Calculated properties

| Formula | Symmetry | System | Theory | Remark | Result | lab value |
|---|---|---|---|---|---|---|
| Na$_{3}$PaF$_{8}$ (sodium protactinium fluoride) | I4/mmm, No. 139 | uniaxial [001] strain of +2.4% | PBEsol | without LO-TO splitting | top zone-centre optical mode 529 1/cm | - |
| zinc-blende AlP | F-43m | -4.5% uniaxial strain along [110], other dimensions held | PBEsol | - | frequency of the lowest Γ-point optical mode (negative values denote imaginary frequencies) 456.4 1/cm; average high-frequency dielectric constant 8.303; n$_{∞}$ (orientational average) 2.881 | unstrained AlP (F-43m): electronic permittivity 7.54, refractive index 3.03 (near band-gap wavelength) |